Computed values

Calculations on the lithium gallium germanide LiGa2Ge2 (space group P3m1, #156) with anisotropic Eliashberg theory in PBEsol yield a T_c (aniso. Eliashberg) of 1.0 K.
Calculations on C15 Al2Ca (wavelength: 250, thickness: 10) with PBEsol yield a minimum principal-axis plasma energy ħω_p,min of 5.86 eV, a R(250 nm) of 71 %, a plasmonic quality factor −ε_1/ε_2 at 250 nm of 1.73, a CIELAB L* of 82, a color coordinate a* of -8 and a colour coordinate b* of 0.00.
Calculations on GaGe2NaO6 clinopyroxene with at 0 K, the Pockels tensor yield a maximum clamped Pockels coefficient r^S of 0.00 pm/V, a maximum ratio of clamped n³r to the dielectric constant in the field direction of 0.00 pm/V and a maximum clamped electro-optic figure of merit n³r of 0.0 pm/V.
With r²SCAN+rVV10, we obtain for the cesium sulfide Cs2S2 (space group Immm, #71) a cell volume per atom of 41.5 A^3/atom. As measured, it has a volume of 43.97 Å³/atom (diffraction).
Calculations on F3HNa3Rb (space group Pm-3m, #221) with r²SCAN+rVV10 yield a D_calc of 2.72 g cm⁻³, an energy relative to competing phases of 160 meV per atom and a cohesive energy E_c of 3.30 eV/atom.
With r²SCAN, we obtain for the lithium magnesium silicide Li2Mg6Si3 (space group Immm, #71) a solar absorption efficiency of a flat surface of 44 %, a plasmonic quality factor −ε_1/ε_2 at 300 nm of 1.30, a R(300 nm) of 72 %, a light transmittance τ_v of a layer of thickness 10 nm under daylight illumination of 22 % and a polarised reflectance contrast ΔR at 300 nm of 3 points.
Calculations on the sodium zinc bromide Na2ZnBr4 (space group Pc, #7) with r²SCAN+rVV10 yield a calculated minimum vertical gap between the valence and conduction bands of 4.05 eV.
Calculations on CaMgAl4 (space group F-43m) with r²SCAN, from the optical spectrum yield a Drude plasma frequency of 6.83 eV.
Calculations on the K-Tl-Bi compound K2TlBi2 (space group Pnma, #62) with r²SCAN+rVV10 yield a net magnetization of 0.00 μ_B/atom.
With r²SCAN, we obtain for NaNbSi2O7·3H2O (space group P1) a cell volume per atom of 9.8 A^3/atom.
With r²SCAN, we obtain for Ta6BeSn2 (space group P-62m) a net magnetization of 0.00 μ_B/atom.
Calculations on LaOSbZn (space group P4/nmm, #129) with r²SCAN+rVV10 yield a D_calc of 6.72 g cm⁻³, an energy relative to competing phases of -73 meV per atom and a cohesive energy E_c of 4.84 eV/atom.
Calculations on GeHg2Se4 (space group I-4, #82) with r²SCAN+rVV10 yield a D_calc of 7.09 g cm⁻³, an energy relative to competing phases of -13 meV per atom and a cohesive energy E_c of 2.62 eV/atom. In the lab, GeHg2Se4 (I-4) shows a density of 7.09 g/cm³ (tetragonal, low-temperature modification, direct experimental density, not X-ray).
Calculations on the yttrium indium sulfide YInS2 (space group R-3m, #166) with HSE06 yield a calculated energy band gap of 1.51 eV.
With r²SCAN, we obtain for the Ca-La-Sn compound CaLa5Sn2 (space group I4/mmm, #139) a calculated energy band gap of 0.00 eV.
With HSE06, we obtain for the cesium copper magnesium telluride CsCuMg2Te3 (space group Ama2, #40) a calculated energy band gap of 1.70 eV.
With r²SCAN, we obtain for HfOS (space group R-3m, #166) a D_calc of 7.25 g cm⁻³ and an energy relative to competing phases of 56 meV per atom.
With BEEF-vdW, we obtain for Bi2O7Si2 (space group C2/m, #12) a cell volume per atom of 14.5 A^3/atom.
With r²SCAN, we obtain for ClFN2Th2 (space group R3m, #160) a formation energy from the elements of -2.75 eV/atom.
Calculations on LiZnNb3O9 (space group P3c1) with HSE06 yield a calculated minimum vertical gap between the valence and conduction bands of 4.62 eV.
With r²SCAN, we obtain for the barium nickel oxide Ba2NiO3 (space group Immm, #71) a cell volume per atom of 16.5 A^3/atom.
With linear response in PBEsol, we obtain for the Ni-Ga compound NiGa (space group P6/mmm, #191) an electron-phonon coupling constant of 0.20.
Calculations on TlSeH (space group Cmc21) with G0W0@r²SCAN (with r²SCAN's spin-orbit coupling added) yield a calculated smallest direct gap from G0W0 with spin-orbit coupling of 2.67 eV and a calculated E_g,dir − E_g (G0W0+SOC) of 0.24 eV.
With r²SCAN's bands fitted to HSE06's (with spin-orbit coupling), we obtain for CsO2Sb (space group C2/c, #15) (temperature: 300, bands: hse06, doping: 19) a signed HSE06+SOC energy gap of the underlying bands (negative = overlap) of 3.34 eV.